First-principles data

r2SCAN gives trigonal TiRuPt2Si5 (space group P3m1, #156) a lattice parameter a of 4.005 Å, a cell length c of 10.31 Å, a D_calc of 7.881 g/cc, an average nearest-neighbour interatomic distance of 2.460 Å, a shortest Pt–neighbor distance in the first coordination shell of 2.479 Å and a longest Pt–X distance (X = first-shell neighbor) of 2.613 Å.

PBEsol gives tetragonal Rh5Ni2 (space group I4/mmm, #139) (at 6 GPa) a lattice parameter a of 2.642 Å, a cell length c of 24.84 Å, a D_calc of 12.11 g/cc, an average nearest-neighbour interatomic distance of 2.539 Å, a shortest Rh–neighbor distance in the first coordination shell of 2.522 Å and a longest Rh–X distance (X = first-shell neighbor) of 2.657 Å.

PBEsol gives orthorhombic YCoAlGa (space group Cmc2_1, #36) a lattice parameter a of 3.980 Å, a cell length b of 9.883 Å, a cell length c of 6.881 Å, a D_calc of 6.002 g/cc and an average nearest-neighbour interatomic distance of 2.519 Å.

PBEsol gives monoclinic Mn3AlTe6 (space group Pm, #6) a lattice parameter a of 6.865 Å, a cell length b of 3.951 Å, a cell length c of 9.655 Å, a D_calc of 6.178 g/cc, an average nearest-neighbour interatomic distance of 2.656 Å and a β (conventional cell) of 100.6 deg.

PBEsol gives MnFe2Al3 (space group Cmmm) (at 2 GPa) a lattice parameter a of 4.006 Å, a cell length b of 12.10 Å, a cell length c of 2.906 Å, a D_calc of 5.836 g/cc, an average nearest-neighbour interatomic distance of 2.451 Å and a shortest Mn–neighbor distance in the first coordination shell of 2.474 Å.

r2SCAN predicts that rhombohedral Nb6V (space group R-3, #148) (+1.5% biaxial strain in the (0001) plane) has a lattice parameter a of 12.38 Å, a cell length c of 2.764 Å, a D_calc of 8.262 g/cc, an average nearest-neighbour interatomic distance of 2.764 Å, a shortest Nb–neighbor distance in the first coordination shell of 2.764 Å and a longest Nb–X distance (X = first-shell neighbor) of 3.331 Å.

r2SCAN gives Hf2ZrN2 (space group R3m) a lattice parameter a of 3.219 Å, a cell length c of 23.45 Å, a D_calc of 11.28 g/cc, an average nearest-neighbour interatomic distance of 2.269 Å, a shortest Zr–neighbor distance in the first coordination shell of 2.330 Å and a longest Zr–X distance (X = first-shell neighbor) of 2.330 Å.

Experimentally, GeF4 (cubic, I-43m) at ambient pressure has a = 5.485 Å (213 K). HSE06+D3 gives cubic GeF4 (space group I-43m, #217) (at 1 GPa) (remark: doubtful: two programs disagree under rev-vdW-DF2) a lattice parameter a of 5.310 Å, an average nearest-neighbour interatomic distance of 1.689 Å, a shortest Ge–neighbor distance in the first coordination shell of 1.689 Å, a longest Ge–X distance (X = first-shell neighbor) of 1.689 Å and a ΔV/V of -8.817 %.

r2SCAN+D3(BJ) gives trigonal PtSn2Nb2S10 (space group P-3m1, #164) a lattice parameter a of 3.525 Å, a cell length c of 28.91 Å, a D_calc of 5.012 g/cc, an average nearest-neighbour interatomic distance of 2.491 Å, a shortest Sn–neighbor distance in the first coordination shell of 2.533 Å and a longest Sn–X distance (X = first-shell neighbor) of 2.533 Å.

r2SCAN predicts that orthorhombic LuPdAl (space group Pnma, #62) (+1.5% uniaxial strain along [001]) has a lattice parameter a of 6.713 Å, a cell length b of 4.342 Å, a cell length c of 7.786 Å, a D_calc of 9.025 g/cc, an average nearest-neighbour interatomic distance of 2.658 Å and a shortest Pd–neighbor distance in the first coordination shell of 2.574 Å.

r2SCAN gives tetragonal PbZn4Te5 (space group I4/mmm, #139) a lattice parameter a of 4.246 Å, a cell length c of 28.89 Å, a D_calc of 7.056 g/cc and an average nearest-neighbour interatomic distance of 2.813 Å.

r2SCAN gives orthorhombic Nb2VNi (space group Ama2, #40) (+0.8% uniaxial strain along [010]) a lattice parameter a of 4.980 Å, a cell length b of 7.017 Å, a cell length c of 6.908 Å, a D_calc of 8.129 g/cc, an average nearest-neighbour interatomic distance of 2.521 Å and a shortest V–neighbor distance in the first coordination shell of 2.446 Å.

Experiment gives ZrTe5 (Cmcm) a = 3.987, b = 14.53, c = 13.724 Å (on the paper's own axes). Experiment gives unstrained ZrTe5 (Cmcm) a density of 6.079 g/cm³ (298 K, pycnometry). r2SCAN+D3(BJ) predicts that ZrTe5 (space group Cmcm) (+1.5% uniaxial strain along [001]) has a lattice parameter a of 4.000 Å, a cell length b of 14.73 Å, a cell length c of 13.88 Å, a D_calc of 5.922 g/cc, an average nearest-neighbour interatomic distance of 2.883 Å and a shortest Zr–neighbor distance in the first coordination shell of 2.961 Å.

PBEsol predicts that Co3Pt2 (space group P-3m1) (+1.5% biaxial strain in the (0001) plane) has a lattice parameter a of 2.671 Å, a cell length c of 20.89 Å, a D_calc of 14.59 g/cc, an average nearest-neighbour interatomic distance of 2.509 Å, a shortest Pt–neighbor distance in the first coordination shell of 2.601 Å and a longest Pt–X distance (X = first-shell neighbor) of 2.871 Å.

As measured, Mn3Ga (D0_19, P63/mmc) has a = 5.31, c = 4.358 Å (sputtered film on Ru (0001)). As measured, Mn3Ga (tetragonal, I4/mmm) has a density of 7184 kg/m³ (300 K, from X-ray cell). PBEsol predicts that hexagonal Mn3Ga (space group P6_3/mmc, #194) has a lattice parameter a of 5.064 Å, a cell length c of 4.089 Å, a D_calc of 8.578 g/cc and an average nearest-neighbour interatomic distance of 2.448 Å.

PBEsol gives CdHgSeTe (space group Pmm2) a lattice parameter a of 4.473 Å, a cell length b of 4.475 Å, a cell length c of 6.287 Å, a D_calc of 6.856 g/cc and an average nearest-neighbour interatomic distance of 2.702 Å.